DFT results

At the SevenNet-l3i5+D3(BJ) (machine-learned potential) level, F3La2Lu2N3 (Pm, monoclinic) (remark: without LO-TO splitting) shows a highest phonon wavenumber at q = 0 (without LO–TO splitting) of 619 1/cm.

At the PBE+D3(BJ) level, GeSc2Se2Te2 (R-3m, rhombohedral) shows a mean atomic volume of 27 A^3/atom.

At the DFT-PBEsol level, Sc2PbSnO6 (Pmm2) shows a mean atomic volume of 16 A^3/atom.

At the MACE-MPA-0 (machine-learned potential) level, bcc Nb shows a mean atomic volume of 18 A^3/atom. Measurements on it find a volume of 18.07 Å³/atom (diffraction).

According to DFT-PBEsol, β-Sn has a mean atomic volume of 27 A^3/atom. In experiments on it, the volume is 27.05 Å³/atom (diffraction).

At the PET-OMat-S (machine-learned potential) level, SrCaMn2O5 (Pmmm) (remark: without LO-TO splitting) shows a highest phonon wavenumber at q = 0 (without LO–TO splitting) of 724 1/cm.

At the DFT-PBEsol level, AlRu2Ta (P4/mmm, tetragonal) shows a computed bandgap energy of 0.0 eV.

According to PET-OMat-S (machine-learned potential), layered hexagonal NSc has a bulk modulus K of 153 GPa. Experiment gives NSc (Fm-3m) a bulk modulus of 221 GPa (powder, synchrotron XRD in a diamond anvil cell to 53.9 GPa).